crystal, symmetry, system, functional, result, experimental value
21R-silicon carbide, -, +1.2% [1-100] uniaxial strain, r2SCAN meta-GGA, static permittivity 10.0, "unstrained SiC (4H, P63mc): static permittivity = 10.1"
ZrV4Mo3, P4/mmm, -, TM, density of states within about 0.2 eV of the Fermi level 1.270 states/eV per atom, -
TaV3O10, No. 1, -, DFT (PBEsol), shear modulus (Hill average) 65.77 GPa; Young's modulus (Hill average) 166.0 GPa; highest zone-centre vibration of the computed cell 964.5 cm⁻¹; energy of mixing from Ta2O5 and V2O5 in the C2/c structure 7.889 meV/atom; Poisson's ratio (Hill average) 0.262; longitudinal speed of sound in a polycrystal 6.098 km/s, -
SrSc2HfO6, No. 148, -, DFT (PBEsol), static permittivity 15.4, -
Rb2Ca2SbBi, No. 99, -, HISS+SOC, computed smallest direct gap 1.577 eV; shear modulus (Hill average) 9.88 GPa; Young's modulus (Hill average) 25.08 GPa; elastic constant C11 38.54 GPa; elastic constant C12 3.73 GPa; elastic constant C13 12.42 GPa, -
Ba2PbF6, No. 71, -0.8% isotropic strain within the (010) plane, HSE06+BSE, binding energy of the lowest direct exciton 1.530 eV; energy of the lowest bright exciton 5.175 eV; refractive index at 589 nm with excitons 1.723, -
hexagonal cadmium telluride, -, -, mBEEF, volume 35.5 Å³/atom, CdTe (F-43m): volume = 34.01 Å³/atom (diffraction)
Hf3Mo, No. 71, in the Ti3Mo lattice, r2SCAN meta-GGA, density of states within about 0.2 eV of the Fermi level 0.953 states/eV per atom; mean Fermi velocity 4.468 10⁵ m/s, -